When MoSiC<sub>2</sub> (space group No. 156) is calculated with revTPSS, the N(E) within ~0.2 eV of E<sub>F</sub> is 0.422 states/eV per atom.

When SnNiCu<sub>2</sub> (space group No. 38) (-1.2% uniaxial strain along [010]) is calculated with DFT-PBEsol, the volume per atom is 13.2 Å³/atom. As measured, unstrained SnNiCu2 (Fm-3m) has a volume of 13.26 Å³/atom (diffraction).

We ran DFT-PBEsol on CdPbS<sub>2</sub> (space group No. 31) (remark: doubtful: it includes the strain energy of another functional's geometry) and found that its formation energy from the elements is -0.50 eV atom⁻¹.

We ran rigid-ion Morse (force field) on SrTiO<sub>3</sub> (STO) (space group No. 99) (remark: doubtful) and found that its volume per atom is 12.1 Å³/atom. Experiment gives SrTiO3 (Pm-3m) a volume of 11.91 Å³/atom (diffraction).

We ran DFT (LDA) on Hf<sub>3</sub>W<sub>2</sub>C<sub>5</sub> (space group No. 119) (remark: doubtful: the average over energy may be far from the value at the Fermi level itself, and can even change the other way) and found that its N(E) within ~0.2 eV of E<sub>F</sub> is 0.340 states/eV per atom.

When Ni<sub>2</sub>KSe<sub>2</sub> (space group No. 139) (+1% biaxial strain in the (001) plane) is calculated with DFT-PBEsol (remark: without LO-TO splitting), the top zone-centre optical mode is 230 cm-1.

We ran DFT-PBEsol on CTi<sub>3</sub>O<sub>8</sub> (space group No. 160) and found that its formation energy from the elements is -2.46 eV atom⁻¹.

When TiAl<sub>3</sub> (titanium trialuminide) (space group No. 12) is calculated with DFT-r2SCAN, the length of lattice vector a is 9.540 Å, the b is 2.852 Å, the c is 9.605 Å, the density ρ is 3.297 g/cm^3, the mean nearest-neighbor separation is 2.765 Å and the conventional unit-cell parameter β is 96.68 °. Experimentally, TiAl3 (I4/mmm) has a density of 3.4 g/cm³.

We ran MACE-MPA-0 (machine-learned potential) on Co<sub>2</sub>GdSi<sub>2</sub> (space group No. 139) and found that its volume per atom is 15.0 Å³/atom.

We ran PW91 on Ni<sub>5</sub>Ge<sub>3</sub> (space group No. 15) (at 10 GPa) and found that its N(E) within ~0.4 eV of E<sub>F</sub> is 0.539 states/eV per atom.

When Ni<sub>9</sub>FeMn<sub>2</sub> (space group No. 65) (-1% biaxial strain in the (001) plane) is calculated with DFT-PBEsol, the magnetic moment per atom is 1.21 μB/atom.

When CSi<sub>2</sub>O<sub>6</sub> (space group No. 5) is calculated with mBJ, the reciprocal of the direction-averaged inverse hole effective mass is 3.266 m0.

We ran GFN1-xTB (tight binding) on SnSi<sub>11</sub> (space group No. 115) (remark: without LO-TO splitting) and found that its top zone-centre optical mode is 459 cm-1.

When BiPb<sub>2</sub>ScO<sub>6</sub> (space group No. 225) is calculated with AM05, the calculated VBM–CBM gap is 1.94 eV.

When Sn<sub>3</sub>ZnO<sub>4</sub> (space group No. 99) is calculated with r2SCAN+rVV10, the calculated lowest direct bandgap is 1.899 eV.

When In (indium) (space group No. 194) is calculated with PBE+SOC, the N(E) within ~0.2 eV of E<sub>F</sub> is 0.482 states/eV per atom and the Fermi-surface average of v<sub>F</sub> is 11.31 10⁵ m/s.

We ran DFT-PBE on ordered Ge<sub>2.5</sub>Sn<sub>0.5</sub>N<sub>4</sub> (space group No. 6) and found that its length of lattice vector a is 8.198 Å, its b is 3.170 Å, its c is 8.284 Å, its density ρ is 5.252 g/cm^3, its mean nearest-neighbor separation is 1.867 Å and its conventional unit-cell parameter β is 119.3 °.

We ran optB88-vdW on Pt (platinum) and found that its Poisson's ratio (Voigt–Reuss–Hill average) is 0.410, its longitudinal sound velocity v<sub>l</sub> (polycrystalline) is 3.839 km s⁻¹, its transverse wave speed c<sub>T</sub> in a polycrystalline solid is 1.500 km s⁻¹ and its Θ<sub>D</sub> (elastic) is 201.8 K. Measurements on it find a Poisson's ratio of 0.377 (cast), a longitudinal speed of sound of 3.9 km/s (298 K), a transverse speed of sound of 1730 m/s (293 K) and a Debye temperature of 229 K.

When GeSi2O6 (space group C222) (-1.5% biaxial strain in the (001) plane, other dimensions held) is calculated with DFT-PBE, the mean nearest-neighbor separation is 1.627 Å, the shortest O–neighbor distance in the first coordination shell is 1.609 Å and the longest center-to-vertex distance in the O coordination polyhedron is 1.734 Å.

When NbTaAl<sub>2</sub>O<sub>8</sub> (space group No. 8) is calculated with PET-OMat-S (machine-learned potential), the volume per atom is 12.2 Å³/atom.

We ran HSE06@PBE on ordered CdSe<sub>0.5</sub>Te<sub>0.5</sub> (space group No. 115) and found that its calculated VBM–CBM gap is 1.07 eV.

When ordered ZnS<sub>0.5</sub>Te<sub>0.5</sub> (space group No. 160) is calculated with Stillinger-Weber (force field), the volume per atom is 24.3 Å³/atom.

We ran DFT-PBE on HfReS2Se2 (space group P-6m2) and found that its N(E) within ~0.2 eV of E<sub>F</sub> is 0.404 states/eV per atom.

When LuNi2B2C (space group I4/mmm) (+2.4% biaxial strain in the (110) plane) is calculated with optB88-vdW, the N(E) within ~0.2 eV of E<sub>F</sub> is 0.503 states/eV per atom, the strain-induced change in total energy is 14.77 meV per atom and the mean in-plane stress σ<sub>∥</sub> (positive = tensile) is 9.387 GPa.